BaGd2PtO5 (P4/mbm): theory against experiment

### Lattice constant a
| source | value | notes |
|---|---|---|
| PBE+U | 6.683 Å | calculated |
| expt. | 6.633 Å | diffraction |

### Volume
| source | value | notes |
|---|---|---|
| DFT-r2SCAN | 14.4 Å³/atom | calculated |
| PBE+U | 14.78 Å³/atom | calculated |
| DFT-PBE | 14.7 Å³/atom | calculated |
| expt. | 14.40 Å³/atom | diffraction |

### Lattice constant c
| source | value | notes |
|---|---|---|
| PBE+U | 5.956 Å | calculated |
| expt. | 5.89 Å | diffraction |